DFT results

| Formula | Space group | Method | Remark | Result | experiment |
|---|---|---|---|---|---|
| monoclinic Mg₂Na₃SbS₆ | C2/m | r²SCAN+rVV10 | - | K0 52 GPa | - |
| pyrochlore V₂Lu₂O₇ | - | r²SCAN+U | not an altermagnet | current spin polarization along the optimal direction 0.00 %; max. AM spin splitting 0.00 eV; average altermagnetic spin splitting 0.000 eV | - |
| Ba2MnS3 | Pnma | r²SCAN | - | site magnetic moment (max.) 4.11 Bohr magnetons; saturation magnetization 0.00 T; E(lowest non-FM order) − E(FM) -47 meV per magnetic atom | ordered moment = 3.38 μB (orthorhombic Pnma, single crystal, for Mn, 4 K, single-crystal neutron diffraction) |
| hexagonal Ho₃LiGeS₇ | P6₃ | HSE | 4f levels left out | computed bandgap 3.0 eV | - |
| Kurrol's salt (sodium metaphosphate) | P2₁/c | r²SCAN | - | ρ_calc 2.62 g/cc; energy above the convex hull of competing phases 10 meV atom⁻¹; E_coh 4.99 eV per atom | density = 2.5 g/cm³ (Kurrol's salt, monoclinic, single crystal, pycnometry or flotation) |
| trigonal Si₃Te₂Se | P-3m1 | r²SCAN+rVV10 | - | K0 60 GPa | - |
| triclinic K₂ZnCr₄O₁₄·2H₂O | P-1 | HSE | - | computed bandgap 4.1 eV | - |
| chalcopyrite SnMgAs₂ | I-42d | r²SCAN+rVV10 | - | average volume per atom 27 Å3/atom | - |